{"formula": "Sn3Ge4Se4Te3", "sg": "R3m", "case": "+2.4% biaxial strain in the (0001) plane", "xc": "GGA-PBEsol", "mean atomic volume [A^3/atom]": 26.1}
{"formula": "Ba2AgSb", "sg": "No. 225", "case": "-1% biaxial strain parallel to (110)", "xc": "MACE-MPA-0 (machine-learned potential)", "mean atomic volume [A^3/atom]": 37.0}
{"formula": "Si2CN4", "sg": "No. 41", "case": "+1.2% biaxial strain parallel to (001)", "xc": "GFN1-xTB (tight binding)", "mean atomic volume [A^3/atom]": 14.5}
{"formula": "TiSiC2", "sg": "No. 186", "xc": "GGA-PBE", "mean atomic volume [A^3/atom]": 11.8}
{"formula": "tantalum carbide (TaC)", "sg": "No. 194", "xc": "LDA", "mean atomic volume [A^3/atom]": 12.6, "lab value": "TaC (Fm-3m): volume = 11.04 Å³/atom (diffraction)"}
{"formula": "HfTa", "sg": "No. 221", "xc": "GGA-PBE", "mean atomic volume [A^3/atom]": 20.0}
{"formula": "CoNi2Cu2", "sg": "R3m", "case": "-0.75% biaxial strain in the (0001) plane", "xc": "MACE-MPA-0 (machine-learned potential)", "mean atomic volume [A^3/atom]": 11.2}
{"formula": "MgY2GeS6", "sg": "No. 187", "case": "at p = 8 GPa", "xc": "LDA", "mean atomic volume [A^3/atom]": 20.4}